DFT results

Task: estimate the DFT-HSE06 result for the neutral Ga vacancy in La2NiGaO6 [C2/m, No. 12] (40-atom supercell).
Answer: calculated maximum bandgap in the neighbourhood of the Fermi energy 0.678 eV, calculated energy separation between the highest filled and lowest empty states 0.000 eV and maximum site-projected spin moment 0.598 Bohr magnetons

Q: What does HISS give for Zn substituting for Bi (site 2 of 2) in BiTaO4 [P-1] (1 in 4)?
A: The calculated maximum bandgap in the neighbourhood of the Fermi energy is 3.797 eV, the calculated energy separation between the highest filled and lowest empty states is 0.658 eV, the total magnetic moment per cell is 1 Bohr magnetons and the maximum site-projected spin moment is 0.228 Bohr magnetons.
Measurements on undoped BiTaO4 (P-1) find a band gap of 2.77 eV (powder, UV-visible diffuse reflectance).

Task: estimate the DFT-r2SCAN result for the neutral P vacancy (site 3 of 4) in CdAl4P4Se [R3m, No. 160] (40-atom supercell) (remark: doubtful: the moment doesn't fit the electron count, so bands are partly filled on this k-mesh).
Answer: calculated maximum bandgap in the neighbourhood of the Fermi energy 0.697 eV and calculated energy separation between the highest filled and lowest empty states 0.000 eV

Task: estimate the DFT-r2SCAN result for the neutral S vacancy (site 1 of 2) in ordered GeS0.375Se0.625 [P1, No. 1] (32-atom supercell).
Answer: calculated maximum bandgap in the neighbourhood of the Fermi energy 0.651 eV and calculated energy separation between the highest filled and lowest empty states 0.651 eV

Task: estimate the DFT-HSE06 result for a Si-on-Al substitution (next to 3 As and 1 P) in In3Al3PAs5 [Pm, No. 6] (1/6 substitution) (remark: doubtful).
Answer: calculated maximum bandgap in the neighbourhood of the Fermi energy 0.377 eV, total magnetic moment per cell 0.500 Bohr magnetons and maximum site-projected spin moment 0.059 Bohr magnetons

Task: estimate the GW (G0W0 from PBE) result for Mg3Sn2ZnO6 [Pm, No. 6].
Answer: calculated maximum bandgap in the neighbourhood of the Fermi energy 2.831 eV and calculated energy separation between the highest filled and lowest empty states 2.831 eV

Task: estimate the HISS result for 4H-tin disulfide.
Answer: calculated maximum bandgap in the neighbourhood of the Fermi energy 2.493 eV and calculated energy separation between the highest filled and lowest empty states 2.493 eV
When it is measured, the band gap is 2.22 eV (4-layer polytype, optical absorption).

Task: estimate the DFT-HSE06 result for the neutral Mo vacancy (next to 5 S and 1 Te) in a sheet of Mo4S5Se2Te (36-atom supercell) (remark: doubtful: the run may have ended in a false, metastable or unconverged electronic or spin state).
Answer: calculated maximum bandgap in the neighbourhood of the Fermi energy 0.572 eV, total magnetic moment per cell 0.000 Bohr magnetons and maximum site-projected spin moment 0.057 Bohr magnetons